Computed values

Crystal	Symmetry	Method	Volume [A^3/atom]	experimental value
Ge3N2	R3m, #160	GGA-PBE	14.1	-
orthorhombic barium bromide	-	GGA-PBE	35.4	volume = 33.90 Å³/atom (diffraction)